First-principles data

zirconium trisulfide (ZrS₃) (P2₁/m) | diffusion Monte Carlo on cohesion (with LDA's fixed nodes) | cohesive energy by diffusion Monte Carlo 5.18 eV per atom
InIr3S5 (Pmn21) | r2SCAN | magnetic moment 0.0 μB/atom
MnCrO₃ (P-1) | r2SCAN+U | largest atomic moment 3.31 μB | magnetisation 0.00 T | lead of parallel spins over the best other order -32 meV per magnetic atom
LaOsPO (P4/nmm) | r2SCAN | formation energy -2.1 eV/atom
Fe3Co4As (Im-3m) | r2SCAN | largest atomic moment 3.15 μB | magnetisation 2.02 T | size of the spin polarisation at Fermi level 26 % | lead of parallel spins over the best other order 279 meV per magnetic atom
CePt₂Al₂ (P4/nmm) | PBE | density 10.15 g/cm³ | energy above competing phases -24 meV/atom | cohesive energy 5.53 eV/atom | states at Fermi level 1.11 per eV per atom
NaBeP (Pnma) | DD-r2SCANH | excess of the least direct gap over the band gap by DD-r2SCANH 0.18 eV
CaSb (Fm-3m), spin-paired calculation | r2SCAN+rVV10 | density 4.17 g/cm³ | cohesive energy 3.29 eV/atom | states at Fermi level 1.383 per eV per atom
LiBeAs (P4/nmm) | r2SCAN | volume 14 Å³/atom [experiment: volume 14.57 Å³/atom (diffraction)]
LaBiAl2O6 (Pmc21) | r2SCAN with spin-orbit coupling | spin splitting at the valence edge in r2SCAN 3 meV | spin splitting at the conduction edge in r2SCAN 19 meV | valley splitting of the valence edge in r2SCAN 0.000 meV
SrCaSb (I4/mmm), element: F | r2SCAN+rVV10 | mean binding energy of F in the voids 6.27 eV per atom | swelling on filling with F 6.1 % | energy above rivals once filled with F -6 meV per atom | mean binding energy of the F that fills it 6.27 eV | size of the change of volume for each F atom added 6.2 Å³
Ba2NiTeO6 (Fm-3m) | r2SCAN+U | density 6.91 g/cm³
NaAgSe (Fddd), no spin | r2SCAN+rVV10 | bulk modulus 31 GPa
Ca4SbAsO (I4mm) | r2SCAN+rVV10, harmonic | lowest optical phonon at Γ (negative if imaginary) by r2SCAN 92 cm⁻¹ | highest phonon at Γ without the LO shift by r2SCAN 390 cm⁻¹ | lowest phonon among the waves that double the cell (negative if imaginary) by r2SCAN 49 cm⁻¹ | most imaginary phonon (negative, or 0 if there is none) by r2SCAN 0 cm⁻¹ | top of the phonon spectrum by r2SCAN 458 cm⁻¹ | mean phonon frequency by r2SCAN 187 cm⁻¹
LaIrTe (P213) | PBE | formation energy -0.9 eV/atom
Sc₂RhIr₄AlB₂ (Cmmm) | r2SCAN | density 12.64 g/cm³ | energy above competing phases 89 meV/atom | cohesive energy 6.72 eV/atom | states at Fermi level 0.14 per eV per atom